Simulation summary

Task: estimate the SevenNet-l3i5 (machine-learned potential) result for SnMn₂YSi in Cmcm.
Answer: transverse speed of sound in a polycrystal 2.544 km/s and elastic Debye temperature 323.9 K

Task: estimate the revPBE0 result for zinc-blende ZnSe in F-43m (-2% biaxial strain in the (110) plane).
Answer: theoretical band gap 3.2 eV
In experiments on unstrained ZnSe (zincblende, F-43m), the band gap is 2.67 eV.

Q: What does M06-SX give for beta-silver aluminium oxide?
A: The theoretical smallest direct gap is 2.907 eV.

Task: estimate the PBEsol result for Sc3PtCu2 in P2/m.
Answer: density of states within about 0.4 eV of the Fermi level 0.709 states/eV per atom and highest zone-centre vibration of the computed cell 253.0 cm⁻¹

Task: estimate the HSE06 result for In2Al2As3Sb in Cm.
Answer: theoretical smallest direct gap 1.079 eV

Task: estimate the HSE06 result for ordered In₀.₆Ga₀.₂Al₀.₂As in R3m.
Answer: theoretical smallest direct gap 0.617 eV and hole mass (harmonic mean over directions) 0.118 m_e

Task: estimate the HSE06 result for ordered Mg₀.₄Hg₀.₄Zn₀.₂S in R3m.
Answer: theoretical band gap 1.8 eV

Task: estimate the PBEsol result for NbTi₃ in Cmcm.
Answer: volume 17 Å³ per atom

Task: estimate the PBEsol result for NiRh₂Hf in P4/mmm.
Answer: elastic constant C13 184.7 GPa, elastic constant C33 332.6 GPa, elastic constant C44 141.4 GPa, Poisson's ratio (Hill average) 0.287, longitudinal speed of sound in a polycrystal 5.402 km/s and transverse speed of sound in a polycrystal 2.951 km/s

Task: estimate the DD-RSH-CAM result for POFCl₂ in P2₁/c.
Answer: theoretical band gap 10.0 eV

Task: estimate the HSE06 result for w-boron nitride (+2.25% shear strain between [1-100] and [11-20]) (remark: without LO-TO splitting).
Answer: highest zone-center phonon 1157 cm⁻¹
In experiments on unstrained BN (hexagonal, AA' stacking, P63/mmc), the highest zone-centre phonon is 1366 cm⁻¹ (Raman spectroscopy).

Task: estimate the HSE06 result for MnCoSi2 in P4/mmm.
Answer: theoretical band gap 0.0 eV